Calculated properties

Within vdW-DF2, YAlN2 (P3m1) is found to have a formation energy of -1.6 eV/atom.

tungstia (P21/c) (strained +1.2% in shear between [001] and [010]) was studied in DFT-PBEsol, where its lowest zone-center optical phonon frequency (negative if imaginary) equals 40.93 cm-1.

BaRhSi3 (I4mm) was studied in SevenNet-0 (machine-learned potential), where its arithmetic mean of the Voigt and Reuss shear moduli equals 23.66 GPa, its VRH Young's modulus equals 65.29 GPa, its stiffness matrix element C11 equals 117.0 GPa, its stiffness matrix element C12 equals 72.57 GPa, its stiffness matrix element C13 equals 78.11 GPa and its stiffness matrix element C33 equals 125.4 GPa.

Zn3Al (Pm-3m) was studied in DFT-HSE06, where its cell volume per atom equals 16 A^3/atom.

Within DFT-PBEsol, AgRbS2Zn (C2/c) (remark: doubtful) is found to have a low-frequency dielectric constant of 13.

Within HSE12s, ZrIr2Pt (P4/mmm) (remark: without LO-TO splitting) is found to have an ω_max(Γ) of 210 cm-1.

Within DFT-HSE06, strontium aluminum niobate (Fm-3m) is found to have a calculated E_gap of 4.6 eV.

Within DFT-PBEsol, LaRbS2 (P-3m1) is found to have a calculated lowest direct bandgap of 2.803 eV.

BrCl3KPdTl (Pm) was studied in DFT-PBEsol, where its cell volume per atom equals 30 A^3/atom.

Within r2SCAN+rVV10, F6FeMg (R-3) ((0001) in-plane biaxial strain of +2.4%) is found to have a net spin moment of 0.5 μB per atom.

MoSnTe4 (Cm) was studied in r2SCAN+rVV10, where its formation energy equals -0.1 eV/atom.

AlPS2Se2 (P1) was studied in PET-MAD-S 1.6 (machine-learned potential), where its B0 equals 24 GPa.

AsB4P2Sb (Amm2) was studied in DFT-PBEsol, where its calculated lowest direct bandgap equals 0.728 eV.

Within DFT-PBEsol, AgGa2LiSe4 (I-4) is found to have a cell volume per atom of 24 A^3/atom.

Within r2SCAN+D4, AsBrCa3Cl2 (P4/mmm) (cell parameters taken from Ca3SbBrCl2) is found to have a lowest zone-center optical phonon frequency (negative if imaginary) of 44.07 cm-1, a relative permittivity εr (electronic contribution, averaged over directions) of 4.067, an isotropically averaged refractive index n(λ → ∞) of 2.017 and a linear birefringence (e-ray index minus o-ray index) of -0.044.

As measured, unstrained MoP (P-6m2) has a highest zone-centre phonon of 409 cm⁻¹ (single crystal, Raman at room temperature). Within rVV10, WC-type molybdenum monophosphide (uniaxial strain ∥ [1-100]: +0.8%) (remark: without LO-TO splitting) is found to have an ω_max(Γ) of 387 cm-1.